Computed values

According to GW (G0W0@PBE), Ge4OS3 [Pm] (-2.4% uniaxial strain parallel to [010]) has a calculated smallest direct gap of 1.899 eV.
According to PBE0@PBE, GeZrO4 [P2_1/m] has a calculated smallest direct gap of 6.530 eV.
At the GFN1-xTB (tight binding) level, a sheet of PtZrTiS6 shows a calculated smallest direct gap of 0.718 eV.
According to GW (G0W0@PBE), HfSnS4 [P-3m1] (+1.6% biaxial strain parallel to (0001)) has a calculated smallest direct gap of 2.572 eV.
According to HSE06, ScInBN3 [P-3m1] has a calculated smallest direct gap of 2.012 eV.
At the PBE level, orthorhombic BaTiO3 (+3% uniaxial strain parallel to [010]) shows a calculated smallest direct gap of 3.099 eV. In experiments on unstrained BaTiO3 (tetragonal, P4mm), the smallest direct gap is 3.05 eV (single crystal, 298 K, from k^2 extrapolation, optical absorption edge).
At the GFN1-xTB (tight binding) level, TiO2(B) (-3% biaxial strain parallel to (001)) shows a calculated smallest direct gap of 2.149 eV. Measurements on unstrained TiO2 (anatase, I41/amd) find a smallest direct gap of 3.5 eV.
At the HSE06@PBE level, In2GaAlO6 [P-6m2] (+3% biaxial strain in the (11-20) plane, other dimensions held) shows a calculated smallest direct gap of 2.926 eV.
According to GW (G0W0@LDA), TiZrO4 [P-4m2] has a calculated smallest direct gap of 3.918 eV. Experiment gives TiZrO4 (alloy, Pbcn) a band gap of 3.65 eV (diffuse reflectance at room temperature).
According to PBE, RuSe2 [Pnnm] has a calculated smallest direct gap of 1.141 eV.
At the PBE0@PBE level, an isolated sheet of WS2 (in the unit cell of WSe2) shows a calculated smallest direct gap of 2.395 eV.
According to HSE06+D3(BJ), Janus SnSSe has a calculated smallest direct gap of 2.080 eV.
According to HSE06@PBE, MgSnO2 [Imma] (+1% uniaxial strain along [010]) has a calculated smallest direct gap of 2.562 eV.
According to r2SCANh, PbBrI [P3m1] (+0.8% biaxial strain parallel to (0001)) has a calculated smallest direct gap of 3.275 eV.
According to GW (G0W0@PBEsol), akimotoite (MgSiO3) [R-3] (under biaxial strain of -3% in the (0001) plane, other dimensions fixed) has a calculated smallest direct gap of 9.285 eV. When unstrained MgSiO3 (enstatite, Pbca) is measured, the band gap is 8.8 eV (300 K, normal-incidence specular reflectance).
According to GW (G0W0@PBE), LaAsO4 [I4_1/amd] has a calculated smallest direct gap of 6.660 eV.